Task: estimate the DFT (PBEsol) result for HgSc2S4 in I-4 (at 2 GPa).
Answer: calculated band-gap energy 2.0 eV

Task: estimate the DFT (LDA) result for MnFe2 in P-3m1 (-4.5% biaxial strain in the (0001) plane).
Answer: calculated band-gap energy 0.0 eV

Task: estimate the DFT (PBEsol) result for Hf2ZrSnSe8 in I-42m.
Answer: calculated band-gap energy 0.4 eV

Task: estimate the PBE+D3(BJ) result for CdHgSe2 in Cm.
Answer: calculated band-gap energy 0.0 eV

Task: estimate the HSE06@PBE result for ZnHgS2 in P3m1.
Answer: calculated band-gap energy 1.4 eV

Task: estimate the DFT (PBEsol) result for AlGa2SbAs2 in P3m1.
Answer: calculated band-gap energy 0.0 eV

Q: What does PW91 give for Tl3SbTe3 in R3m (+3% shear strain between [1-100] and [0001])?
A: The calculated band-gap energy is 0.5 eV.

Task: estimate the DFT (PBE) result for TaWMoP3 in Cm (-3% biaxial strain in the (100) plane).
Answer: calculated band-gap energy 0.0 eV

Task: estimate the PBE0 result for Cd5S3Se2 in R3m (+2% biaxial strain in the (0001) plane).
Answer: calculated band-gap energy 2.3 eV

Q: What does DFT (PBEsol) give for Hf3SiO8 in Immm (Imm2 order)?
A: The calculated band-gap energy is 2.7 eV.

Task: estimate the WC result for Hg2MgSe2Te in Immm.
Answer: calculated band-gap energy 0.0 eV

Task: estimate the DFT (PBEsol) result for Cu2ZnSnS4 in I-4 (remark: doubtful: the gap is so narrow that the bands may be crossed or inverted).
Answer: calculated band-gap energy 0.1 eV

Q: What does hybrid DFT (HSE06) give for a nanosheet of germanium(II) selenide (+1.5% biaxial strain in its plane)?
A: The calculated band-gap energy is 1.5 eV.

Task: estimate the PBE0@PBE result for a sheet of MoO2.
Answer: calculated band-gap energy 2.4 eV

Q: What does hybrid DFT (HSE06) give for Sn4SSeTe2 in Pm (-0.8% biaxial strain in the (001) plane)?
A: The calculated band-gap energy is 1.1 eV.

Task: estimate the GW (G0W0 from PBE) result for MgZnO2 in P3m1 (at 10 GPa).
Answer: calculated band-gap energy 3.7 eV
Experimentally, MgZnO2 (alloy, P63mc) has a band gap of 4.5 eV (film).

Task: estimate the DFT (PBE) result for TaNbWC3 in I4mm.
Answer: calculated band-gap energy 0.0 eV

Q: What does HSEsol give for Cd2Zn3S4Se in R3m?
A: The calculated band-gap energy is 1.7 eV.

Task: estimate the PBE0@PBE result for InGaAl2O6 in R3 (+2.4% biaxial strain in the (0001) plane, other dimensions held).
Answer: calculated band-gap energy 4.9 eV

Task: estimate the PBEsol0 result for lead zirconate titanate 50/50 in Pmm2 (-3% uniaxial strain along [010]).
Answer: calculated band-gap energy 4.0 eV

Task: estimate the r2SCAN+D3(BJ)-ATM result for HfSSe in R3m (+2% uniaxial strain along [1-100], other dimensions held).
Answer: calculated band-gap energy 0.6 eV

Q: What does HSE06@PBE give for hafnium zirconate in P-4m2?
A: The calculated band-gap energy is 6.3 eV.

Q: What does DFT (PBE) give for RbScO2 in R-3m?
A: The calculated band-gap energy is 3.4 eV.

Task: estimate the DFT (PBE) result for Ag2NiSn in Pmn21 (-0.8% biaxial strain in the (010) plane).
Answer: calculated band-gap energy 0.0 eV